## orthorhombic lanthanum gallium oxide (Pnma)
PBEsol results
E_f: -2.82 eV atom⁻¹

## GeSb2S4 (R-3m), -1% biaxial strain in the (0001) plane
r2SCAN+rVV10 results
cell length a: 3.417 Å
c-axis lattice parameter: 46.42 Å
crystal density: 4.717 g/cc
average nearest-neighbor distance ⟨dNN⟩: 2.512 Å
shortest Ge nearest-neighbour distance: 2.409 Å
d_max from Ge to its first coordination shell: 2.409 Å

## Mn3AlGe (Pm-3m), at p = 10 GPa
PBE results
V/N: 16.4 Å3/atom

## stannous sulfide (SnS) (F-43m)
PET-MAD-S 1.6 (machine-learned potential) results
energy relative to the Pnma phase: 384.9 meV per atom

## YAlN2 (R-3m)
WC results
hole effective mass (harmonic mean over directions): 0.454 m_0

## NbWO5 (Amm2), -1.2% biaxial strain in the (001) plane
PBEsol results
calculated band gap: 0.00 eV

## MnCo4Ni3 (P-4m2)
MACE-MPA-0 (machine-learned potential) results
E_f: 0.00 eV atom⁻¹

## Ge3Si3N8 (P-6), +1.5% biaxial strain in the (0001) plane
PBE results
remark: without LO-TO splitting
highest Γ-point phonon frequency: 930 cm⁻¹

## Ta2NbAl9 (Fmmm), +1.6% uniaxial strain along [001]
PBE results
cell length a: 5.448 Å
b lattice parameter: 8.569 Å
c-axis lattice parameter: 16.63 Å
crystal density: 5.968 g/cc
average nearest-neighbor distance ⟨dNN⟩: 2.724 Å
shortest Ta nearest-neighbour distance: 2.724 Å

## InGaTe3 (C2/m)
WC results
V/N: 30.8 Å3/atom

## L21 TiCo2Mn
PBEsol results
average DOS within approximately ±0.2 eV of the Fermi level: 0.494 states/eV per atom
Fermi velocity averaged over the Fermi surface: 2.899 10⁵ m/s
electron spin polarization in an energy window around EF: 60.61 %
largest local magnetic moment (spin contribution): 3.080 μB

## TiSiC2 (P3m1)
PBEsol results
cell length a: 3.178 Å
c-axis lattice parameter: 10.57 Å
crystal density: 3.588 g/cc
average nearest-neighbor distance ⟨dNN⟩: 1.935 Å

## Hf2ZrTiO8 (P-42m), uniaxially strained by -0.8% along [100]
MACE-MPA-0+D3(BJ) (machine-learned potential) results
V/N: 10.8 Å3/atom

## fluorite-type magnesium difluoride (Fm-3m)
PBE0@PBE results
calculated band gap: 9.32 eV
measured: MgF2 (P42/mnm): band gap 12.4 eV (reflectance)

## CaCoO2 (P4/mmm), uniaxially strained by +1% along [100]
PBEsol results
net magnetization: 0.50 μB/atom

## NaCuH2O2 (C2)
PBEsol results
remark: doubtful
b lattice parameter: 5.783 Å